{"formula": "NaLuRh4B4", "sg": "F222", "xc": "DFT (r2SCAN)", "formation energy [eV/atom]": -0.6}
{"formula": "MnCuRbF6", "sg": "P-1", "xc": "r²SCAN+U", "formation energy [eV/atom]": -2.5}
{"formula": "Os2ZrAl", "sg": "Fm-3m", "xc": "DFT (r2SCAN)", "density [g/cm³]": 13.28, "energy above competing phases [meV/atom]": 66, "cohesive energy [eV/atom]": 6.87, "states at Fermi level [per eV per atom]": 0.80}
{"formula": "CsFeP", "sg": "P4/nmm", "xc": "DFT (r2SCAN)", "density [g/cm³]": 3.66, "energy above competing phases [meV/atom]": -26, "cohesive energy [eV/atom]": 3.34, "states at Fermi level [per eV per atom]": 0.62}
{"formula": "alpha-quartz BeF2", "sg": "P3121", "xc": "DFT (PBE)", "volume [Å³/atom]": 12, "experiment": "volume 11.21 Å³/atom (100 K, diffraction)"}
{"formula": "VCr2O5", "sg": "Cc", "xc": "DFT (r2SCAN)", "calculated least direct gap [eV]": 0.39}
{"formula": "K2NaIF2", "sg": "P4/mmm", "xc": "hybrid DFT (HSE06)", "calculated band gap [eV]": 5.3}
{"formula": "CaGdCoO4", "sg": "I4mm", "xc": "DFT (r2SCAN)", "volume [Å³/atom]": 11}
{"formula": "cubic strontium manganese trioxide", "case": "ion: H, by: interstitial", "xc": "the learned potential PET-OMat (on structures that it relaxed and DFT didn't)", "migration barrier for interstitial H, by a learned potential [eV]": 0.21, "migration barrier for interstitial H in all three directions, by a learned potential [eV]": 0.21}
{"formula": "ThBa2Te4", "sg": "Cmmm", "xc": "r²SCAN+rVV10", "formation energy [eV/atom]": -1.8}
{"formula": "Ag2CaC2O6", "sg": "R-3", "xc": "DFT (r2SCAN)", "volume [Å³/atom]": 13}
{"formula": "rocksalt scandium(III) nitride", "xc": "DFT (r2SCAN)", "net magnetic moment [μB/atom]": 0.0}